Task: estimate the r2SCANh result for Hg2Cd3SSe4 (Imm2).
Answer: computed band gap 0.77 eV

Q: What does HSE06 give for NiSi (Pmmn) (+1.12% shear strain between [001] and [010])?
A: The computed band gap is 0.00 eV.
Measurements on unstrained NiSi (Pnma) find a band gap of 0 eV (a metal, no gap).

Q: What does r2SCAN give for TiOs2Sn (Fm-3m) (remark: doubtful: the gap is so narrow that the bands may be crossed or inverted)?
A: The computed smallest direct gap is 0.815 eV.

Q: What does MACE-MPA-0 (machine-learned potential) give for Bi2Ca2Ba3O2 (No. 115) (remark: without LO-TO splitting)?
A: The highest zone-center phonon frequency is 333 cm-1.

Task: estimate the HSE06+D3(BJ) result for Mo2WS2Se4 (No. 8).
Answer: formation energy -0.83 eV/atom

Q: What does WC give for SnZn2AuLa (No. 107)?
A: The lowest optical phonon at the zone centre (negative if imaginary) is 31.33 cm⁻¹.

Task: estimate the LAK result for GaAlAsSb (Pmm2).
Answer: computed band gap 0.62 eV

Task: estimate the rVV10 result for Sn2S3 (No. 166).
Answer: density of states within about 0.2 eV of the Fermi level 0.367 states/eV per atom